DFT results

Calculations on hafnium(IV) silicate [Imm2] (lattice fixed to that of GeSiO4) with PBEsol+U yield a calculated direct gap E_g,dir of 4.534 eV.
With PET-OMat-S (machine-learned potential), we obtain for ZrPtGe2 [Pmc2_1] (remark: without LO-TO splitting) a highest-frequency Γ mode without LO–TO splitting of 235 cm⁻¹.
Calculations on Ru5Rh [C2/m] (+1.6% biaxial strain in the (001) plane) with PBEsol yield an electronic DOS in a window of about ±0.2 eV centered on the Fermi energy of 1.073 states/eV per atom, an E_strain of 14.62 meV per atom and an average in-plane stress (tensile positive) of 11.13 GPa.
With r2SCAN, we obtain for CdB4Ge [Pmmm] (on the lattice of CdB4Si) a nearest-neighbor distance averaged over all atoms of 2.036 Å and a mean distance between the germanium site and the 12 closest atoms of 2.566 Å.
Calculations on Ge3Sn3N8 [P-6] (pressure: 10 GPa) with PBE yield a lattice parameter a of 8.222 Å, a cell length c of 3.202 Å, a calculated density of 6.077 g/cm^3, a nearest-neighbor distance averaged over all atoms of 1.891 Å and a mean distance between the tin site and the 4 closest atoms of 2.031 Å.
With PBEsol, we obtain for In2Te5 [I4/m] a cell volume per atom of 33 A^3/atom. Experiment gives In2Te5 (C2/c) a volume of 35.19 Å³/atom (diffraction).
Calculations on Cu2CdSiSe4 [I-4] with PET-OMAD-S (machine-learned potential) yield an enthalpy of formation of -0.3 eV per atom.
Calculations on Ag5As [R32] (+1.6% biaxial (0001) strain at constant perpendicular cell length) with PBEsol yield a nearest-neighbor distance averaged over all atoms of 2.870 Å, a shortest center-to-vertex distance in the As coordination polyhedron of 2.878 Å and a longest As bond length in the first coordination shell of 2.952 Å.
With PBEsol, we obtain for Ga3AsBi2 [P3m1] a cell volume per atom of 29 A^3/atom.
With PBE+D3(BJ), we obtain for gamma-indium(II) selenide a cell volume per atom of 29 A^3/atom.
With LDA, we obtain for TiV3O8 [Cm] (biaxial ε_∥ = -3.6%, (001) plane) a total magnetic moment per atom of 0.2 μB/atom.
With WC, we obtain for Y3AlN4 [C2/m] a calculated direct gap E_g,dir of 1.103 eV.
Calculations on indium(II) telluride [P6_3/mmc] with PBE+D3(BJ) yield a c33 of 35.35 GPa, a c44 of 8.83 GPa and a Poisson's ratio (Hill) of 0.265.
With PET-MAD-S 1.6 (machine-learned potential), we obtain for RuSbS [P21/c] (-0.75% uniaxial strain along [010]) an E_strain of 0.770 meV per atom and a uniaxial normal stress (compression negative) of -1.855 GPa.
Calculations on RuCo2Si6 [P-3m1] with PBEsol yield a cell volume per atom of 13 A^3/atom.
With PBEsol, we obtain for Zr3Mn8Si [P3m1] (+1.2% [0001] uniaxial strain) a total magnetic moment per atom of 0.0 μB/atom.
With PET-OMat-S (machine-learned potential), we obtain for Nb4V2C3N3 [P3m1] an enthalpy of formation of -0.7 eV per atom.
With PBE, we obtain for PtRh2Ni3Al6 [Pmm2] an electronic DOS in a window of about ±0.4 eV centered on the Fermi energy of 0.450 states/eV per atom.
With PBE+D3(BJ), we obtain for Ta2W2Se7Te [P1] (remark: doubtful: it relaxed to a cell whose proportions differ from the given one's by over 8%) a cell volume per atom of 21 A^3/atom.
With WC, we obtain for ZrN [Fm-3m] (at 9 GPa) a Fermi-level density of states of 0.324 states/eV per atom and an average Fermi velocity of 10.46 10⁵ m/s.
With r2SCAN, we obtain for CaAl2HfO6 [P4/mmm] (remark: doubtful) a hole effective mass (harmonic mean over directions) of 0.829 m₀.
Calculations on Ir4SiGe3 [Pm] (on the lattice of Ni4SiGe3) with PBEsol yield a calculated bandgap energy of 0.0 eV.
Calculations on hexagonal diamond elemental tin [P6_3/mmc] with LDA (remark: doubtful) yield an electronic DOS in a window of about ±0.2 eV centered on the Fermi energy of 0.038 states/eV per atom.
With r2SCAN, we obtain for MgCdHgTe3 [P3m1] a bulk modulus B of 39 GPa.
Calculations on LaNiAl [P-62m] with PBE yield an electronic DOS in a window of about ±0.2 eV centered on the Fermi energy of 0.764 states/eV per atom.
Calculations on YOs4Sb12 [Im-3] with WC (remark: doubtful) yield an electronic DOS in a window of about ±0.4 eV centered on the Fermi energy of 0.338 states/eV per atom.
With revPBE, we obtain for Mg3Zn2O5 [R-3m] (pressure: 8 GPa) a calculated direct gap E_g,dir of 2.675 eV.
Calculations on Al2B3N3P2 [Cm] (pressure: 20 GPa) with HSE03 yield a calculated bandgap energy of 1.1 eV.
Calculations on Cu5NiO8 [R-3m] with MACE-MPA-0 (machine-learned potential) (remark: without LO-TO splitting) yield a highest-frequency Γ mode without LO–TO splitting of 537 cm⁻¹.
With WC, we obtain for a 2D sheet of TiPO3 a work function φ of 4.6 eV.
Calculations on PtPdNi2 [I4/mmm] with SevenNet-0 (machine-learned potential) yield a cell volume per atom of 13 A^3/atom.
Calculations on Ga2TeSe [P-6m2] with r²SCAN+rVV10 yield a hole effective mass (harmonic mean over directions) of 0.160 m₀.